{"compound": "Pt2Se3Te", "space_group": "P3m1", "system": "ultrathin sheet, layer number N = 1", "method": "DFT-PBE", "remark": "doubtful: the gap is so narrow that the bands may be crossed or inverted", "calculated direct gap Eg,dir [eV]": 0.699}
{"compound": "vacancy-ordered double perovskite cesium tin(IV) chloride(111)", "space_group": "Fm-3m", "system": "11.9 Å thin film", "method": "HSE06@PBE", "calculated direct gap Eg,dir [eV]": 4.204, "expt.": "bulk Cs2SnCl6 (cubic vacancy-ordered perovskite, Fm-3m): optical gap 4.4 eV (powder, optical absorption)"}
{"compound": "alpha-quartz GeO2", "space_group": "P3221", "system": "(0001) surface, 7.6 Å film", "method": "HSE06@PBE", "calculated direct gap Eg,dir [eV]": 4.679, "expt.": "bulk GeO2 (hexagonal, quartz type, P3121): band gap 6.6 eV"}
{"compound": "alpha-PbO2-type titanium dioxide(100)", "system": "9.1 Å thin film", "method": "DFT-PBE", "calculated direct gap Eg,dir [eV]": 2.482, "expt.": "bulk TiO2 (anatase, I41/amd): smallest direct gap 3.5 eV"}
{"compound": "ZnCl2 (zinc chloride)", "space_group": "R-3m", "system": "ultrathin sheet, 2 ML", "method": "HSE06@PBE", "calculated direct gap Eg,dir [eV]": 5.889}
{"compound": "Sb2Te3 (antimony(III) telluride)", "space_group": "R-3m", "system": "ultrathin sheet, 3 ML", "method": "PBE+D3(BJ)", "calculated direct gap Eg,dir [eV]": 0.269}
{"compound": "ZrSnSSe3", "space_group": "Cm", "system": "ultrathin sheet, 2 ML", "method": "PBE+D3(BJ)", "calculated direct gap Eg,dir [eV]": 0.866}
{"compound": "Cd3SeTe2", "space_group": "Imm2", "method": "DFT (LDA)", "calculated direct gap Eg,dir [eV]": 0.310}
{"compound": "beta-cristobalite SiO2", "space_group": "I-42d", "system": "(110) surface, 7.1 Å film", "method": "PBE0@PBE", "calculated direct gap Eg,dir [eV]": 6.257, "expt.": "bulk SiO2 (P42/mnm): optical gap 8.75 eV (single crystal, 290 K, optical absorption threshold)"}
{"compound": "BaSnS2(010)", "space_group": "P2_1/c", "system": "12.0 Å thin film", "method": "HSE06@PBE", "calculated direct gap Eg,dir [eV]": 2.508, "expt.": "bulk BaSnS2 (monoclinic, P21/c): band gap 2.4 eV"}
{"compound": "WSeTe", "space_group": "Pnma", "system": "ultrathin sheet, 2 ML", "method": "HSE06@PBE", "calculated direct gap Eg,dir [eV]": 1.552}
{"compound": "SnBiSbTe4", "space_group": "R3m", "method": "rev-vdW-DF2", "calculated direct gap Eg,dir [eV]": 0.261}
{"compound": "In2PAs(001)", "space_group": "P2_13", "system": "11.1 Å thin film", "method": "DFT-r2SCAN", "calculated direct gap Eg,dir [eV]": 0.804}
{"compound": "Ga4AlAs5", "space_group": "I-4", "method": "PBE0@PBE", "calculated direct gap Eg,dir [eV]": 1.741, "expt.": "Al0.2Ga0.8As (alloy, F-43m): band gap 1.76 eV (film, low temperature, -400 mV bias, photocurrent onset)"}
{"compound": "CdP2SnS6", "space_group": "R-3", "system": "sheet, 1 layer", "method": "HSE06@PBE", "calculated direct gap Eg,dir [eV]": 2.861}
{"compound": "CoNbO4", "space_group": "C2/m", "method": "HSEsol", "calculated direct gap Eg,dir [eV]": 3.198}
{"compound": "Sc2InN3(100)", "space_group": "C2/m", "system": "6.8 Å thin film", "method": "DFT (LDA)", "calculated direct gap Eg,dir [eV]": 0.894}
{"compound": "beta-Sn3N4", "space_group": "P63/m", "system": "(0001) surface, 8.7 Å film", "method": "LAK", "calculated direct gap Eg,dir [eV]": 0.249, "expt.": "bulk Sn3N4 (γ, spinel, Fd-3m): band gap 1.6 eV (direct, approximate)"}
{"compound": "Sn2S3Se", "space_group": "Pmc2_1", "system": "ultrathin sheet, layer number N = 1", "method": "PBE+D3", "calculated direct gap Eg,dir [eV]": 1.147}
{"compound": "Zn2SSe", "space_group": "R3m", "system": "(11-20) surface, 5.8 Å film", "method": "PBE0@PBE", "calculated direct gap Eg,dir [eV]": 3.983}
{"compound": "CO2 (carbon dioxide)", "system": "film with its surfaces parallel to the (0001) planes, roughly 8 Å in thickness, outermost O sites occupied by Se", "method": "GLLB-SC", "calculated direct gap Eg,dir [eV]": 3.094}
{"compound": "Zn3SSe2(100)", "space_group": "Cmc2_1", "system": "17.6 Å thin film", "method": "DFT-PBEsol", "calculated direct gap Eg,dir [eV]": 1.891}
{"compound": "In2Ga3P5(11-20)", "space_group": "R3m", "system": "4.0 Å thin film", "method": "DFT-PBEsol", "calculated direct gap Eg,dir [eV]": 1.934, "expt.": "Ga0.6In0.4P (alloy, F-43m): optical gap 1.85 eV (continuous film 3-3.5 nm thick on GaP(111), ion-implanted and annealed, light absorption edge extrapolation)"}
{"compound": "zinc blende ZnS(110)", "system": "3.8 Å thin film", "method": "HSE06+D3(BJ)", "calculated direct gap Eg,dir [eV]": 3.988, "expt.": "bulk ZnS (cubic, F-43m): band gap 3.68 eV (298 K)"}
{"compound": "Hg4ZnS5(11-20)", "space_group": "R3m", "system": "6.2 Å thin film", "method": "HSE06+D4", "calculated direct gap Eg,dir [eV]": 1.901}
{"compound": "HfO2 (hafnia)", "space_group": "Pbca", "method": "DFT-PBEsol", "calculated direct gap Eg,dir [eV]": 3.949, "expt.": "HfO2 (phase not stated): smallest direct gap 5.9 eV"}
{"compound": "Pb2SSe(110)", "space_group": "P4mm", "system": "15.3 Å thin film", "method": "DFT-HSE06", "calculated direct gap Eg,dir [eV]": 1.153, "expt.": "bulk PbS0.5Se0.5 (alloy, Fm-3m): band gap 0.33 eV (300 K)"}
{"compound": "GaAlO3", "space_group": "R3c", "method": "HSE06@PBE", "calculated direct gap Eg,dir [eV]": 6.077, "expt.": "GaAlO3 (alloy, R-3c): band gap 6.45 eV (film, XPS energy-loss onset)"}
{"compound": "Al2SeS", "space_group": "R3m", "system": "ultrathin sheet, 3 ML", "method": "PBE0@PBE", "calculated direct gap Eg,dir [eV]": 3.862}
{"compound": "GeBrI", "space_group": "P3m1", "system": "ultrathin sheet, 3 ML", "method": "HSE06@PBE", "calculated direct gap Eg,dir [eV]": 2.559}
{"compound": "CdTe (cadmium telluride)", "method": "HSE06@PBE", "calculated direct gap Eg,dir [eV]": 1.459, "expt.": "band gap 1.44 eV (β, 300 K)"}
{"compound": "BiSbTe3", "space_group": "C2/m", "system": "sheet, 1 layer", "method": "HSE03", "calculated direct gap Eg,dir [eV]": 1.258}